Calculated properties

Within PET-OMat-S (machine-learned potential), NbW₄Ge₃Si₇ [Cm] is found to have a shear modulus (Hill average) of 141.7 GPa and a Young's modulus (Hill average) of 341.0 GPa.
Within PET-MAD-S 1.6 (machine-learned potential), Os₄Hg₃Si₃ [C2/m] is found to have a shear modulus (Hill average) of 41.58 GPa, a Young's modulus (Hill average) of 113.2 GPa, a Poisson's ratio (Hill average) of 0.361, a longitudinal speed of sound in a polycrystal of 3.698 km/s, a transverse speed of sound in a polycrystal of 1.726 km/s and an elastic Debye temperature of 224.1 K.
Within PET-OMat-S (machine-learned potential), GeTi₃O₈ [C2] is found to have a shear modulus (Hill average) of 19.35 GPa, a Young's modulus (Hill average) of 54.25 GPa, a Poisson's ratio (Hill average) of 0.402, a longitudinal speed of sound in a polycrystal of 7.703 km/s, a transverse speed of sound in a polycrystal of 3.119 km/s and an elastic Debye temperature of 364.8 K.
Within PET-OMat-S (machine-learned potential), Ni4N [Pm-3m] is found to have a shear modulus (Hill average) of 63.95 GPa, a Young's modulus (Hill average) of 173.5 GPa, an elastic constant C11 of 337.0 GPa, an elastic constant C12 of 133.4 GPa, an elastic constant C44 of 46.41 GPa and a Poisson's ratio (Hill average) of 0.356.
Within PBEsol, Al₂PSb [P3m1] is found to have a shear modulus (Hill average) of 34.14 GPa, a Young's modulus (Hill average) of 87.08 GPa, an elastic constant C11 of 113.9 GPa, an elastic constant C12 of 43.78 GPa and an elastic constant C13 of 32.59 GPa.
Si3Ge3N8 [R3] was studied in SevenNet-0 (machine-learned potential), where its shear modulus (Hill average) equals 114.1 GPa, its Young's modulus (Hill average) equals 291.8 GPa, its elastic constant C11 equals 398.4 GPa, its elastic constant C12 equals 141.7 GPa, its elastic constant C13 equals 117.2 GPa and its elastic constant C33 equals 431.7 GPa.
Within MACE-MPA-0 (machine-learned potential), CsLaO₂ [P4mm] (remark: doubtful: it relaxed to a cell whose proportions differ from the given one's by over 8%) is found to have a shear modulus (Hill average) of 9.77 GPa, a Young's modulus (Hill average) of 26.22 GPa, an elastic constant C11 of 52.43 GPa, an elastic constant C12 of 49.81 GPa, an elastic constant C13 of 14.06 GPa and an elastic constant C33 of 26.31 GPa.
Within PBE+D3(BJ), diaspore (HAlO2) [Pnma] is found to have a shear modulus (Hill average) of 119.5 GPa and a Young's modulus (Hill average) of 285.7 GPa. Experimentally, it has a shear modulus of 117.2 GPa (by Brillouin spectroscopy, on a single crystal).
In3P2As [I-4m2] was studied in PET-OMAD-S (machine-learned potential), where its shear modulus (Hill average) equals 29.12 GPa, its Young's modulus (Hill average) equals 75.43 GPa, its elastic constant C11 equals 107.6 GPa, its elastic constant C12 equals 28.42 GPa, its elastic constant C13 equals 48.86 GPa and its elastic constant C33 equals 85.23 GPa.
Co4Ni4Si3Ge [Pm] was studied in PET-OMat-S (machine-learned potential), where its shear modulus (Hill average) equals 80.15 GPa and its Young's modulus (Hill average) equals 212.1 GPa.
Within PET-MAD-S 1.6 (machine-learned potential), Pt₃PdGeSi₃ [Pm] is found to have a shear modulus (Hill average) of 60.27 GPa, a Young's modulus (Hill average) of 160.3 GPa, a Poisson's ratio (Hill average) of 0.330, a longitudinal speed of sound in a polycrystal of 4.552 km/s, a transverse speed of sound in a polycrystal of 2.294 km/s and an elastic Debye temperature of 308.0 K.
Within PET-OMAD-S (machine-learned potential), Zr2Nb3N5 [R-3m] is found to have a shear modulus (Hill average) of 126.4 GPa, a Young's modulus (Hill average) of 326.9 GPa, an elastic constant C11 of 420.1 GPa, an elastic constant C12 of 143.2 GPa, an elastic constant C13 of 220.6 GPa and an elastic constant C33 of 358.1 GPa.
Within PET-OMat-S (machine-learned potential), Ag₃In₄Sn [Pm] is found to have a shear modulus (Hill average) of 8.34 GPa and a Young's modulus (Hill average) of 23.56 GPa.
Within MACE-MPA-0 (machine-learned potential), Y₂InN₃ [P3̄m1] is found to have a shear modulus (Hill average) of 86.72 GPa, a Young's modulus (Hill average) of 219.0 GPa, an elastic constant C11 of 284.9 GPa, an elastic constant C12 of 93.87 GPa, an elastic constant C13 of 81.64 GPa and an elastic constant C33 of 300.6 GPa.
Within CHGNet 0.3.0 (machine-learned potential), BFN (Ba₂FeNbO₆) [P4/mmm] is found to have a shear modulus (Hill average) of 62.32 GPa, a Young's modulus (Hill average) of 161.2 GPa, an elastic constant C11 of 247.8 GPa, an elastic constant C12 of 90.42 GPa, an elastic constant C13 of 82.98 GPa and an elastic constant C33 of 176.0 GPa.
Within LDA, HfSSe [P3m1] is found to have a shear modulus (Hill average) of 32.01 GPa, a Young's modulus (Hill average) of 77.46 GPa, an elastic constant C11 of 143.1 GPa, an elastic constant C12 of 28.78 GPa and an elastic constant C13 of 11.77 GPa.
Ta₅NbN₆ [Cm] was studied in PET-MAD-S 1.6 (machine-learned potential), where its shear modulus (Hill average) equals 169.6 GPa, its Young's modulus (Hill average) equals 421.7 GPa, its Poisson's ratio (Hill average) equals 0.243, its longitudinal speed of sound in a polycrystal equals 6.189 km/s, its transverse speed of sound in a polycrystal equals 3.607 km/s and its elastic Debye temperature equals 528.0 K.
Within PBE+D3, lithium bismuthate (LiBiO₃) [R3̄c] is found to have a shear modulus (Hill average) of 53.93 GPa, a Young's modulus (Hill average) of 137.1 GPa, an elastic constant C11 of 180.8 GPa, an elastic constant C12 of 71.29 GPa and an elastic constant C13 of 66.73 GPa.
Within PBE, SnSi4C5 [I-4m2] is found to have a shear modulus (Hill average) of 154.0 GPa, a Young's modulus (Hill average) of 364.3 GPa, an elastic constant C11 of 433.8 GPa, an elastic constant C12 of 24.08 GPa and an elastic constant C13 of 118.9 GPa.
IrSb3 [Im-3] (on the lattice of CoSb3) was studied in PBE, where its shear modulus (Hill average) equals 68.23 GPa, its Young's modulus (Hill average) equals 177.8 GPa, its elastic constant C11 equals 269.4 GPa, its elastic constant C12 equals 90.76 GPa and its elastic constant C44 equals 56.92 GPa.
Within LDA, CdSc₂SnO₆ [P6̄m2] is found to have a shear modulus (Hill average) of 31.68 GPa, a Young's modulus (Hill average) of 88.81 GPa, an elastic constant C11 of 233.8 GPa, an elastic constant C12 of 199.5 GPa, an elastic constant C13 of 109.9 GPa and an elastic constant C33 of 149.5 GPa.
Within PET-OMat-S (machine-learned potential), Zn₂VAsO₇ [C2/m] (C2/m order with 100% unlike pairs) is found to have a shear modulus (Hill average) of 30.44 GPa, a Young's modulus (Hill average) of 83.63 GPa, a highest zone-centre vibration of the computed cell of 879.1 cm⁻¹, an energy relative to the Cm order of 4.324 meV/atom, a Poisson's ratio (Hill average) of 0.374 and a longitudinal speed of sound in a polycrystal of 5.827 km/s.
magnesia (MgO) [Fm3̄m] was studied in PBE+SOC, where its shear modulus (Hill average) equals 120.1 GPa, its Young's modulus (Hill average) equals 285.3 GPa, its elastic constant C11 equals 275.3 GPa, its elastic constant C12 equals 91.06 GPa and its elastic constant C44 equals 143.4 GPa. When it is measured, the shear modulus is 130.3 GPa (periclase, 298 K, isotropic average), the Young's modulus is 310 GPa (ceramic, typical value), the C11 is 291 GPa (single crystal), the C12 is 95.36 GPa and the C44 is 160 GPa.
rock-salt barium selenide was studied in r²SCAN, where its shear modulus (Hill average) equals 23.11 GPa, its Young's modulus (Hill average) equals 57.78 GPa, its elastic constant C11 equals 88.53 GPa, its elastic constant C12 equals 13.49 GPa and its elastic constant C44 equals 16.53 GPa.